First-principles data

According to DFT (LDA), rhombohedral TaNb3Mo3Al (R3, no. 146) has a density of states within about 0.2 eV of the Fermi energy of 0.617 states/eV per atom.

At the DD-RSH-CAM level, K2SeF2Cl4 (I4/mmm) shows a computed smallest direct gap of 5.150 eV.

According to HSE06+D3, orthorhombic LiSbS2 (Pnma, no. 62) (remark: doubtful: two programs disagree under rev-vdW-DF2) has a unit-cell parameter a of 5.912 Å.

At the DFT-PBEsol level, Y2Ru2O7 (Fd-3m) (-2% biaxial strain in the (001) plane) shows a net magnetization of 0.06 μB per atom.

At the DFT-PBEsol level, monoclinic ordered Ba0.5Sr0.25Ca0.25S (P2/m, no. 10) (remark: doubtful) shows an average electron effective mass of 0.42 m₀.

At the rev-vdW-DF2 level, AuCu3-type YPd3 shows a bulk modulus K of 137 GPa.

At the PBEsol+DMFT level, MnNiSeS (Pmm2) (-1% uniaxial strain along [010]) shows a maximum PM-phase persistent d-shell moment of 1.331 μB, a largest instantaneous d-shell moment m_inst of 2.456 μB and a quasiparticle mass enhancement of 2.083.

At the PET-OMAD-S (machine-learned potential) level, tetragonal ordered Hf0.5Zr0.5SiAs (P4mm, no. 99) (remark: without LO-TO splitting) shows a top zone-centre optical mode of 325 cm^-1.

According to DFT (LDA), orthorhombic HfNb2P (Cmcm, no. 63) (at 20 GPa) has a density of states within about 0.2 eV of the Fermi energy of 0.484 states/eV per atom.

At the DFT-HSE06 level, trigonal Mn3Co4Sn2 (P-3m1, no. 164) (remark: doubtful) shows an average volume per atom of 14.9 Å^3/atom.

According to DFT (LDA), ZrTiTe4 (P2/m) (+2.4% biaxial strain in the (100) plane) has a strain energy per atom of 7.981 meV/atom and an average in-plane normal stress (+ tensile, − compressive) of 2.232 GPa.

According to BLYP+D3(BJ), rhombohedral CdHg3Zn3Te7 (R3m, no. 160) (remark: doubtful: it includes the strain energy of another functional's geometry) has a ΔHf of -0.17 eV atom⁻¹.

According to DFT-PBEsol, cubic ScNi2Cd (Fm-3m, no. 225) (on the lattice of ScPd2Cd) has a density of states within about 0.2 eV of the Fermi energy of 0.779 states/eV per atom, an average Fermi velocity of 4.524 10⁵ m/s, an arithmetic mean of the Voigt and Reuss shear moduli of 23.75 GPa, a Hill Young's modulus EH of 63.32 GPa, an elastic stiffness coefficient c11 of 78.78 GPa and an elastic stiffness coefficient c12 of 55.50 GPa.

According to HISS, rhombohedral CoPd2PtS6 (R-3, no. 148) (on the lattice of CoPd2PtSe6) has a density of states within about 0.2 eV of the Fermi energy of 0.344 states/eV per atom.

At the RPA@r²SCAN level, cubic bismuth monotelluride (BiTe) (Fm-3m, no. 225) shows a ΔHf of -0.02 eV atom⁻¹. Experimentally, BiTe (P-3m1) has a formation enthalpy of -34 kJ/mol (298 K, EMF of concentration cells).

At the DFT-r2SCAN level, orthorhombic HfZr2N (Immm, no. 71) shows a ΔHf of -1.05 eV atom⁻¹.

At the mBEEF level, rhombohedral InGa2BAs4 (R3m, no. 160) (remark: doubtful: it includes the strain energy of another functional's geometry) shows a ΔHf of -0.11 eV atom⁻¹.

According to DFT-HSE06, delafossite CuAlO2 (R-3m) (-2% uniaxial strain along [0001]) has an average electron effective mass of 0.72 m₀.

At the PET-OMat-S (machine-learned potential) level, orthorhombic Co2NiCuAl4 (Amm2, no. 38) shows an average volume per atom of 12.1 Å^3/atom.

According to r²SCAN+rVV10, rhombohedral La2MnAlO6 (R-3, no. 148) has a density of states within about 0.2 eV of the Fermi energy of 0.301 states/eV per atom, a spin polarisation of the electronic states near the Fermi level of 100 % and a highest spin moment of any atom of 3.496 μB.

At the LAK level, tetragonal ordered Ga0.5Al0.5Se (I4/mcm, no. 140) shows an average volume per atom of 25.9 Å^3/atom.

According to DFT-PBEsol, ramsdellite titanium dioxide (Pnma, no. 62) (-1.5% uniaxial strain along [010]) has a directionally averaged hole effective mass (harmonic mean) of 1.817 m₀, a strain energy per atom of 2.803 meV/atom and an axial stress under uniaxial loading (tensile positive) of -5.362 GPa. In experiments on unstrained TiO2 (anatase, I41/amd), the hole mass is 0.8 m_e (298 K).

At the DFT-PBEsol level, KAg2PS4 (I-42m) shows a unit-cell parameter a of 6.504 Å, a c of 8.276 Å, a ρ of 3.928 g/cm^3 and a nearest-neighbor distance averaged over all atoms of 2.313 Å. Measurements on it find a = 6.598, c = 8.155 Å (single crystal, 293 K, single-crystal X-ray diffraction).

According to DFT-r2SCAN, orthorhombic Cd2YPt (Cmcm, no. 63) has a ΔHf of -0.72 eV atom⁻¹.